We ran LDA (VWN) on cubic Rh in Fm-3m and found that its density of states within about 0.2 eV of the Fermi level is 1.269 states/eV per atom, its mean Fermi velocity is 6.221 10⁵ m/s, its Drude plasma energy (mean over directions) is 10.24 eV and its resistivity times mean free path, ρλ (mean over directions) is 3.212 10⁻¹⁶ Ω m². As measured, it has a plasma energy of 5.19 eV (from infrared Drude fit, optical). As measured, Rh (Fm-3m) has a product of resistivity and mean free path of 4.5 10⁻¹⁶ Ω m² (film, by Fuchs' model, Fuchs-Sondheimer fit of resistivity against thickness).
We ran rev-vdW-DF2 on trigonal SnWSeTe3 in P3m1 and found that its density of states within about 0.2 eV of the Fermi level is 0.379 states/eV per atom.
When tetragonal WGe2 in I4/mmm is calculated with PBE+SOC, the density of states within about 0.2 eV of the Fermi level is 0.276 states/eV per atom and the mean Fermi velocity is 4.475 10⁵ m/s.
We ran DFT-PBEsol on B2 RuAl in Pm-3m (-2% biaxial strain in the (001) plane) and found that its density of states within about 0.2 eV of the Fermi level is 0.760 states/eV per atom, its mean Fermi velocity is 5.709 10⁵ m/s, its energy relative to the unstrained cell is 11.48 meV/atom and its mean in-plane stress, positive in tension is -7.103 GPa.